optB86b-vdW predicts that Sn₂S in No. 63 has a magnetic moment of 0.00 Bohr magnetons per atom. r2SCAN+rVV10 predicts that In4SbP3 in P-43m has an a-axis lattice thermal conductivity at 300 K (r2SCAN, phonon BTE) of 18.63 W m⁻¹ K⁻¹, a lattice contribution to the thermal conductivity along b at 300 K (Boltzmann transport, r2SCAN meta-GGA) of 18.63 W m⁻¹ K⁻¹, a lattice contribution to the c-axis thermal conductivity at 300 K from Boltzmann transport theory at the r2SCAN level of 18.63 W m⁻¹ K⁻¹, a Λ at κ_cum/κ_L = 0.5 (r2SCAN phonon BTE, 300 K) of 284.0 nm, an isotopically pure average lattice thermal conductivity at 300 K (r2SCAN, BTE) of 18.71 W m⁻¹ K⁻¹ and a four-phonon contribution to the total scattering rate of heat-carrying phonons at 300 K (BTE, r2SCAN) of 17.3 %. HSE06 gives MgBe₂Te₃ in No. 9 a formation energy of -0.63 eV/atom. HSE06 gives NiTeO₃ in No. 62 a highest Γ-point phonon frequency without LO–TO splitting (HSE06) of 719 cm^-1, a HSE06 integrated intensity of the strongest infrared band of 659 km/mol per formula unit, a HSE06 total integrated infrared absorption intensity per unit volume of 63.62 km/mol per Å³ and a HSE06 IR intensity ratio I_max/ΣI of 18 %. r²SCAN gives tetragonal AgInSe₂ an incompressibility of 51 GPa. Measurements on it find a bulk modulus of 42 GPa (chalcopyrite). r2SCAN with independent particles and HSE06's gap, at long wavelengths gives LiCdBO3 in P-1 (gap: HSE06, wavelength: 589, thickness: 500) a long-wavelength refractive index (IPA) of 1.728 and a static birefringence Δn (IPA) of 0.074. r²SCAN gives LaAuCd in No. 189 a mean atomic volume of 25.2 Å³ per atom. Experiment gives LaAuCd (P-62m) a volume of 24.74 Å³/atom (diffraction). r²SCAN predicts that Li3Cu2Al3 in R3m has a ρ of 3.57 g/cm^3, an energy relative to the most stable decomposition products of 11 meV atom⁻¹, an energy of cohesion of 3.15 eV/atom and an electronic density of states at the Fermi level N(E_F) of 0.21 per eV per atom. Boltzmann equation in the hybrid HSE06 gives CrO₂ in No. 62 (temperature: 300) an average fractional linewidth Γ/ω at T = 300 K from the HSE06 phonon BTE of 1.16 % and a HSE06 BTE fraction of phonon thermal conductivity arising from intermode tunneling at 300 K of 1.44 %. r²SCAN gives the (0001) surface of Fe5Co4Ge in R-3m a surface energy of 2.22 J/m². r2SCAN+rVV10 predicts that SrHf₄S₈ in No. 12 has a magnetic moment of 0.00 Bohr magnetons per atom. HSE06 gives BaZr(AsO₄)₂ in No. 12 a calculated E_gap of 5.74 eV.